Task: estimate the DFT (r2SCAN) result for orthorhombic Li3TaSe2Te2 [Cmm2] (+1.5% strain applied along the [010] axis) (remark: without LO-TO splitting).
Answer: highest Γ-point phonon frequency 377 cm-1

Measurements on Cs2NaYF6 (Fm-3m) find a highest zone-centre phonon of 468 cm⁻¹.
Q: What does DFT-PBEsol give for elpasolite cesium sodium yttrium fluoride [Fm-3m] (remark: without LO-TO splitting)?
A: The highest Γ-point phonon frequency is 469 cm-1.

Experimentally, AgAlO2 (3-layer polytype, R-3m) has a highest zone-centre phonon of 711 cm⁻¹ (powder, Raman).
Q: What does DFT (r2SCAN) give for AgAlO2 [P63/mmc] (remark: without LO-TO splitting)?
A: The highest Γ-point phonon frequency is 807 cm-1.

Q: What does MACE-MPA-0 (machine-learned potential) give for RbAg3Te2 [P-3m1] (remark: doubtful: it relaxed to a cell whose proportions differ from the given one's by over 8%; without LO-TO splitting)?
A: The highest Γ-point phonon frequency is 223 cm-1.

In the lab, HgI (I4/mmm) shows a highest zone-centre phonon of 194 cm⁻¹ (Raman and infrared spectroscopy).
Task: estimate the rVV10 result for tetragonal HgI (mercury(I) iodide) [I4/mmm] (remark: without LO-TO splitting).
Answer: highest Γ-point phonon frequency 192 cm-1

Q: What does DFT (r2SCAN) give for orthorhombic LaSc3 [Cmmm] (remark: without LO-TO splitting)?
A: The highest Γ-point phonon frequency is 194 cm-1.

Task: estimate the hybrid DFT (HSE06) result for orthorhombic Sc2NiZn [Amm2] (remark: without LO-TO splitting).
Answer: highest Γ-point phonon frequency 262 cm-1

Task: estimate the DFT (r2SCAN) result for monoclinic Ta10AgAu [C2/m] (remark: without LO-TO splitting).
Answer: highest Γ-point phonon frequency 180 cm-1